First-principles data

| crystal | space group | case | theory | remark | result | measured |
|---|---|---|---|---|---|---|
| Co3Ni | P63/mmc, no. 194 | - | r2SCAN | - | a-axis length 4.949 Å; c-axis length 3.997 Å | - |
| Co2AgCu2 | P3m1 | - | PBEsol | - | a-axis length 2.584 Å; c-axis length 21.01 Å | - |
| Ta2Sn3SSe9 | P1 | - | r²SCAN+D3(BJ) | - | a-axis length 3.705 Å; lattice constant b 7.232 Å; c-axis length 14.83 Å | - |
| wurtzite MgTe | P63mc | W substituting for Mg, 1 in 36 | r2SCAN | - | a-axis length 4.569 Å; c-axis length 7.473 Å; average distance from the impurity site to the 4 nearest atoms 2.765 Å; ΔV/V (per-atom volumes) -0.119 % | - |
| pyrochlore Bi2Pt2O7 | - | Cr atom occupying a Pt lattice site, sublattice concentration 1/8 | r2SCAN | - | a-axis length 10.39 Å; average distance from the impurity site to the 6 nearest atoms 1.987 Å; ΔV/V (per-atom volumes) -1.008 % | - |
| Pd2NiAu | R-3m, no. 166 | - | r2SCAN | - | a-axis length 2.785 Å; c-axis length 26.43 Å; ρ_calc 13.14 g cm⁻³; average nearest-neighbor distance 2.622 Å; shortest interatomic contact 2.567 Å | - |
| YRh7 | Fm-3m, no. 225 | Pd atom occupying a Rh lattice site (next to 12 Rh), sublattice concentration 1/28 | r2SCAN | - | a-axis length 7.809 Å; average distance from the impurity site to the 12 nearest atoms 2.786 Å; ΔV/V (per-atom volumes) 0.343 % | - |
| In2SeS | Imm2 | - | r²SCAN+D3(BJ) | - | a-axis length 3.948 Å; lattice constant b 33.40 Å; c-axis length 6.825 Å | - |
| Ti3Al7 | C2/m, no. 12 | - | r2SCAN | - | a-axis length 14.48 Å; lattice constant b 3.897 Å; c-axis length 5.630 Å; ρ_calc 3.524 g cm⁻³; average nearest-neighbor distance 2.727 Å; β (conventional cell) 99.58 ° | - |
| TiPdSi | Pnma, no. 62 | - | r2SCAN | - | a-axis length 6.335 Å; lattice constant b 3.770 Å; c-axis length 7.385 Å | a = 6.324, b = 3.779, c = 7.394 Å (quoted from experiment, on the paper's own axes) |
| Na2ZnSn2S6 | Fdd2 | - | HSE06 | - | a-axis length 13.04 Å; lattice constant b 23.89 Å; c-axis length 7.389 Å | a = 12.951, b = 23.58, c = 7.285 Å (293 K, diffraction, on the paper's own axes) |
| Pt5NiP | P4/mmm, no. 123 | - | PBEsol | not the ground state; doubtful | a-axis length 3.846 Å; c-axis length 6.856 Å | - |
| chalcopyrite CdGeP2 | - | Hf atom occupying a Cd lattice site, sublattice concentration 1/16 | HSE06 | - | a-axis length 5.762 Å; c-axis length 10.86 Å; average distance from the impurity site to the 4 nearest atoms 2.524 Å; ΔV/V (per-atom volumes) 0.181 % | - |
| In3GaPAs3 | P3m1, no. 156 | - | r2SCAN | - | a-axis length 4.196 Å; c-axis length 13.83 Å | - |
| Na3InP2O8 | C2/m, no. 12 | Se atom occupying an O lattice site (site 3 of 3), sublattice concentration 1/24 | HSE06 | - | a-axis length 8.773 Å; lattice constant b 5.614 Å; c-axis length 7.138 Å; mean separation between the doped site and its nearest neighbour (NN) 2.179 Å; ΔV/V (per-atom volumes) 4.814 % | - |
| Mn2FeAl | P4mm, no. 99 | Ni atom occupying a Mn lattice site (next to 4 Al and 8 Mn), sublattice concentration 1/16 | r2SCAN | doubtful | a-axis length 2.684 Å; c-axis length 7.139 Å; average distance from the impurity site to the 12 nearest atoms 2.629 Å; ΔV/V (per-atom volumes) -0.342 % | - |